Simulation summary

When LiCrS2 [#164] (in the unit cell of LiCrSe2) is calculated with TASK, the largest local spin magnetic moment μ_spin is 3.107 μB. Experiment gives unstrained LiCrS2 (P-3m1) an ordered moment of 2.26 μB (for Cr, powder neutron diffraction).

We ran HSE on orthorhombic YNiO3 and found that its largest local spin magnetic moment μ_spin is 1.135 μB. Experiment gives YNiO3 (phase not stated) an ordered moment of 0.7 μB (for Ni, Ni4+ site, contracted octahedra, neutron diffraction).

We ran HSE06+D3(BJ) on C20H16Br4FeS8Se8 [P-1] (-1% uniaxial strain along [010]) and found that its largest local spin magnetic moment μ_spin is 4.028 μB.

We ran HSE on BaLaMn2S5 [P4/mmm] (+1.5% biaxial strain in the (001) plane, other dimensions held) and found that its largest local spin magnetic moment μ_spin is 4.204 μB.

We ran r²SCAN on LuVNO [#123] (ε_biax = +1.5% in the (001) plane) and found that its largest local spin magnetic moment μ_spin is 2.419 μB, its E_strain is 6.673 meV/atom and its direction-averaged in-plane stress σip (positive for tension) is 6.357 GPa.

When Cu2GaFeO4 [#187] (sheared by +2.25% between the [1-100] and [0001] axes) is calculated with r²SCAN, the largest local spin magnetic moment μ_spin is 4.030 μB, the E_strain is 0.493 meV/atom and the shear component of the stress tensor is 0.595 GPa.

We ran optPBE-vdW on SrCrO2 [P4/mmm] (+2% biaxial strain in the (100) plane) and found that its largest local spin magnetic moment μ_spin is 3.093 μB, its E_strain is 6.986 meV/atom and its direction-averaged in-plane stress σip (positive for tension) is 4.109 GPa.

We ran WC on Ca2MnO3 [#71] (+2.4% strain applied along the [010] axis) and found that its largest local spin magnetic moment μ_spin is 4.509 μB.

When BaMnCO3F2 [#176] (ferromagnetically ordered) is calculated with HSE, the largest local spin magnetic moment μ_spin is 4.600 μB.

We ran BEEF-vdW on FeAg2ZnO4 [#10] (↑↑↓) and found that its largest local spin magnetic moment μ_spin is 1.832 μB and its relative energy ΔE (FM start = 0) is -12.38 meV per Fe atom.

When C14H24CoN2O15P4 [#15] is calculated with rVV10, the largest local spin magnetic moment μ_spin is 2.571 μB.

When MnSeO4 [#63] (ε_biax = -0.75% in the (001) plane) is calculated with revTPSS, the largest local spin magnetic moment μ_spin is 4.464 μB. Experiment gives unstrained MnSeO4 (α, NiSO4 type, Cmcm) an ordered moment of 4.76 μB (for Mn, 5 K, neutron diffraction).

We ran r2SCAN+D4 on C12H12Br2Cl2CuN2 [#2] and found that its largest local spin magnetic moment μ_spin is 0.547 μB.

We ran r²SCAN on Ag2Co2TeO6 [#12] and found that its largest local spin magnetic moment μ_spin is 2.669 μB.

We ran r²SCAN on MgV2O5 [Cmcm] (+2.4% uniaxial strain along [001], other dimensions held) and found that its largest local spin magnetic moment μ_spin is 1.028 μB, its E_strain is 3.386 meV/atom and its uniaxial stress (tension positive) is 3.943 GPa.

We ran HSE on MnInAsSe [#160] (remark: not the ground state) and found that its largest local spin magnetic moment μ_spin is 4.516 μB.

When K2MnFeC6N6 [#225] is calculated with vdW-DF-cx, the largest local spin magnetic moment μ_spin is 4.403 μB.

When Mn2O3 [#148] (ε_biax = -2% in the (0001) plane) is calculated with SCAN+rVV10, the largest local spin magnetic moment μ_spin is 4.644 μB. Experimentally, unstrained Mn2O3 (Pbca) has an ordered moment of 3.5 μB (for Mn, 2 K, neutron powder diffraction).

We ran HSEsol on PuSe [Pm-3m] and found that its largest local spin magnetic moment μ_spin is 5.690 μB.

We ran OFR2 on Mn2GeCl6 [C2/m] (spins up-down-up-down) and found that its largest local spin magnetic moment μ_spin is 4.485 μB and its energy relative to the ferromagnetically initialized state is -2.693 meV per Mn atom.

We ran PBE+U on K5FeO4 [#59] and found that its largest local spin magnetic moment μ_spin is 4.170 μB.

When U2CoS5 [#15] (ε_biax = +1.5% in the (001) plane) is calculated with HSE, the largest local spin magnetic moment μ_spin is 1.896 μB, the E_strain is 2.960 meV/atom and the direction-averaged in-plane stress σip (positive for tension) is 1.572 GPa.

We ran HSE on CrMoS4Cl [#129] and found that its largest local spin magnetic moment μ_spin is 2.855 μB.

When Rb2MoOCl5 [#107] (in the unit cell of Cs2MoOCl5) is calculated with r²SCAN, the largest local spin magnetic moment μ_spin is 0.879 μB.